hexagonal NiMg₂ (P6₂22), (101̄0) in-plane biaxial strain of +1.5%; SCAN; density of states within about 0.4 eV of the Fermi level 0.487 states/eV per atom
Sn₃In₅Cu₃Sb (Amm2), [010] axis strained uniaxially by +1.6%; r2SCAN+D3(BJ); density of states within about 0.4 eV of the Fermi level 0.381 states/eV per atom
Ti₂Si₄C₅ (R3̄m); optB88-vdW; density of states within about 0.4 eV of the Fermi level 0.239 states/eV per atom
Ni₇CoGe₄Si₄ (Pm); GGA-PBEsol; density of states within about 0.4 eV of the Fermi level 0.299 states/eV per atom
NbTa₂P₃ (Pmc2₁); r2SCAN meta-GGA; density of states within about 0.4 eV of the Fermi level 0.419 states/eV per atom
NbHfO₄ (P2₁/m); GGA-PBEsol; density of states within about 0.4 eV of the Fermi level 0.350 states/eV per atom
Mo₄CP₂ (P6̄2m); GGA-PBE; density of states within about 0.4 eV of the Fermi level 0.628 states/eV per atom
VWTaTiC₂ (Pm); GGA-PBE; density of states within about 0.4 eV of the Fermi level 0.477 states/eV per atom
ZrV (Pm3̄m), [001] axis strained uniaxially by +2.4%; GGA-PBE; density of states within about 0.4 eV of the Fermi level 1.127 states/eV per atom; largest spin moment on one atom 2.666 μB
NiIrRu₂Si₈ (R3m), under an applied pressure of 20 GPa; vdW-DF-cx; density of states within about 0.4 eV of the Fermi level 0.327 states/eV per atom
Mo₄ZrHfN₆ (R3), (0001) in-plane biaxial strain of -0.8%; GGA-PBE; density of states within about 0.4 eV of the Fermi level 0.404 states/eV per atom; energy relative to the unstrained cell 2.714 meV/atom; mean in-plane stress, positive in tension -4.907 GPa
InVTe4 (P21/m), no spin; LAK; density of states within about 0.4 eV of the Fermi level 0.664 states/eV per atom
Ta₂ZrC₃ (C2/m), C2/m site ordering, fraction of unlike pairs = 50%; GGA-PBE; density of states within about 0.4 eV of the Fermi level 0.292 states/eV per atom
TlW₃O₉ (P6mm), -3.6% biaxial strain parallel to (101̄0), zero out-of-plane strain; GGA-PBEsol; density of states within about 0.4 eV of the Fermi level 0.136 states/eV per atom
Ni₂PtCo₉ (P4/mmm); GGA-PBE; density of states within about 0.4 eV of the Fermi level 1.075 states/eV per atom; spin polarisation near the Fermi level -63.85 %; largest spin moment on one atom 1.745 μB
Mn₅Si₃ (P6₃/mcm), (0001) in-plane biaxial strain of +1.5%; r2SCAN meta-GGA; density of states within about 0.4 eV of the Fermi level 0.946 states/eV per atom; energy relative to the unstrained cell 7.714 meV/atom; mean in-plane stress, positive in tension 7.832 GPa
Sn₃Pd₁₂Sb (Pmm2), lattice parameters set to Cu₁₂Sn₃Sb values; r2SCAN meta-GGA; density of states within about 0.4 eV of the Fermi level 0.343 states/eV per atom
ZrNbN2 (Pmma); GGA-PBE; density of states within about 0.4 eV of the Fermi level 0.403 states/eV per atom
Pt3PdSi4 (Pmc21), -1% uniaxial strain along [100]; GGA-PBE; density of states within about 0.4 eV of the Fermi level 0.253 states/eV per atom
PdFe₂Ru (P4/mmm), under an applied pressure of 6 GPa; r2SCAN meta-GGA (remark: doubtful); density of states within about 0.4 eV of the Fermi level 0.705 states/eV per atom; largest spin moment on one atom 3.371 μB
YFe3 (R-3m), -2.4% biaxial strain in the (0001) plane, other dimensions held; GGA-PBE; density of states within about 0.4 eV of the Fermi level 1.021 states/eV per atom; spin polarisation near the Fermi level -13.16 %; largest spin moment on one atom 2.106 μB; energy relative to the unstrained cell 13.76 meV/atom; mean in-plane stress, positive in tension -6.304 GPa; vs measured: unstrained YFe3 (R-3m): ordered moment 1.77 μB (polycrystal, for Fe, 2 K, mean over Fe sites)
rock-salt InN (Fm-3m); BLYP (remark: doubtful); density of states within about 0.4 eV of the Fermi level 0.100 states/eV per atom
TaHfVC₃ (P3̄m1), +1.6% axial strain along [0001] at fixed cross-section; rVV10; density of states within about 0.4 eV of the Fermi level 0.360 states/eV per atom
MoReS2Se2 (P3m1); PBE+D3(BJ); density of states within about 0.4 eV of the Fermi level 0.452 states/eV per atom; spin polarisation near the Fermi level 10.67 %; largest spin moment on one atom 0.479 μB